Calculated properties

* MgAg3 (100) surface [I4/mmm, tetragonal], d_slab = 4.1 Å: DFT-PBEsol work function 4.19 eV
* rutile (titanium dioxide): DFT (LDA) volume per atom 10.1 Å³/atom [lab value: volume = 10.40 Å³/atom (diffraction)]
* Mg2SnGeN4 [Pc]: GLLB-SC effective mass of electrons 0.25 m_0
* delafossite PdCoO2 [R-3m], (10-10) surface, 5.8 Å film: PW91 work function 4.88 eV [lab value: PdCoO2 (R-3m): work function = 7.8 eV (single crystal, (0001) face, scanning tunnelling microscopy)]